defect chalcopyrite CdGa2S4 (I-4) by r2SCAN+rVV10 (remark: doubtful: it includes the strain energy of another functional's geometry) -> formation energy -0.91 eV per atom
AlLaSi (I41md, #109) by PBEsol -> formation energy -0.71 eV per atom
BaO3Sr3 (R3m, #160) by r2SCAN -> formation energy -2.31 eV per atom
stannite-type Cu2HgSe4Sn by r2SCAN -> formation energy -0.33 eV per atom
AlNi2Rh (P4/mmm, #123) by PET-OMat-S (machine-learned potential) -> formation energy -0.46 eV per atom
Ti2HfMoC4 (P2/m) by PET-MAD-S 1.6 (machine-learned potential) -> formation energy -0.82 eV per atom
Cs2Te5 (C2/m, #12) by vdW-DF3-opt1 (remark: doubtful: it includes the strain energy of another functional's geometry) -> formation energy -0.58 eV per atom
Y2ZnNi3 (R-3m) by PET-OMat-S (machine-learned potential) -> formation energy -0.40 eV per atom
Sn4GeS5 (I4) by SOGGA11 (remark: doubtful: it includes the strain energy of another functional's geometry) -> formation energy -0.24 eV per atom
chalcopyrite BCuS2 by LDA (remark: doubtful: it includes the strain energy of another functional's geometry) -> formation energy -0.50 eV per atom
BaMg4Ga2Sn (P4/mmm) by vdW-DF3-opt1 -> formation energy -0.34 eV per atom
Mg2S4SeZn3 (Imm2, #44) by MS1 (remark: doubtful: it includes the strain energy of another functional's geometry) -> formation energy -1.06 eV per atom
S7Sn4Te (Pm, #6) by PET-MAD-S 1.6 (machine-learned potential) (remark: doubtful: it includes the strain energy of another functional's geometry) -> formation energy -0.45 eV per atom
Pt3In (Cmmm) by r2SCAN -> formation energy -0.34 eV per atom
AlF6NaSr (P312, #149) by HSE06 -> formation energy -3.69 eV per atom
Co3Fe2Mn (P2/m, #10) by PET-OMat-S (machine-learned potential) -> formation energy 0.05 eV per atom
HgZnSe2 (Pna21) by PBEsol -> formation energy -0.43 eV per atom
RhScZn4 (F-43m, #216) by SCAN (remark: doubtful: it includes the strain energy of another functional's geometry) -> formation energy -0.57 eV per atom
CdCu2GeS2Se2 (C2, #5) by PBEsol -> formation energy -0.38 eV per atom
δ-AuSn (P63/mmc, #194) by LDA -> formation energy -0.23 eV per atom; vs observed: formation enthalpy = -30.5 kJ/mol (at 273 K, by metal solution calorimetry)
Br4In2KNa (P2/m, #10) by PET-OMAD-S (machine-learned potential) -> formation energy -1.19 eV per atom
Al2Ga2InN5 (Imm2, #44) by LDA (remark: doubtful: it includes the strain energy of another functional's geometry) -> formation energy -1.04 eV per atom
Hg3Mg3Se7Zn (R3, #146) by PET-OMat-S (machine-learned potential) -> formation energy -0.71 eV per atom
Mg2ZrZn6 (P6/mmm) by PBEsol -> formation energy -0.16 eV per atom